Compound & Space group & Case & Theory & Remark & Volume [Å³/atom] & lab value \\
\hline
Sc$_{2}$HfN$_{2}$ & R$\bar{3}$m & - & PET-MAD-S 1.6 (machine-learned potential) & - & 14.0 & - \\
GeSi$_{5}$ & P2/m & - & GFN1-xTB (tight binding) & - & 22.3 & - \\
CsRb2ReO4 & I-4 & +1.6% biaxial strain in the (001) plane & DFT-PBEsol & - & 21.8 & - \\
Hf$_{2}$SnS$_{2}$Se$_{4}$ & P3m1 & under biaxial strain of +3% in the (0001) plane & HSE06+D3(BJ) & - & 23.9 & - \\
NaZn$_{2}$AlSe$_{3}$S & Cm & - & MACE-MPA-0 (machine-learned potential) & - & 24.3 & - \\
Mg$_{2}$CdZnTe$_{4}$ & R3m & - & DFT-r2SCAN & - & 32.8 & - \\
CuHg$_{2}$AlSe$_{4}$ & I$\bar{4}$2m & - & rSCAN & - & 25.4 & - \\
CaZnSn & P4/nmm & - & vdW-DF-cx & - & 24.0 & CaZnSn (P63mc): volume 23.86 Å³/atom (diffraction) \\
GaAl$_{3}$N$_{3}$P & Amm2 & - & ωB97X & doubtful: the cell isn't fully relaxed & 12.8 & - \\
InAl2PAs2 & P3m1 & -1% uniaxial strain along [0001] & DFT-r2SCAN & - & 23.6 & - \\
InSn & P4/mmm & uniaxial strain ∥ [100]: -1% & DFT-PBEsol & doubtful: the k-mesh, or the interpolation on it, may be too coarse & 26.0 & - \\
Al$_{3}$GaO$_{6}$ & Pc & - & DFT-PBEsol & - & 8.6 & - \\
SnSiO$_{4}$ & Pmmm & - & MACE-MPA-0+D3(BJ) (machine-learned potential) & - & 10.3 & - \\
Ba$_{2}$Mg$_{3}$Zn & R$\bar{3}$m & - & DFT-PBEsol & - & 30.2 & - \\
Ta$_{2}$O$_{5}$ & C2/m & under biaxial strain of -2% in the (100) plane & SevenNet-0 (machine-learned potential) & doubtful: it relaxed to a cell whose proportions differ from the given one's by over 8% & 18.3 & unstrained Ta2O5 (Pmmm): volume 12.73 Å³/atom (diffraction) \\
Cr$_{5}$Pb & Cmmm & - & DFT-PBEsol & doubtful & 13.4 & - \\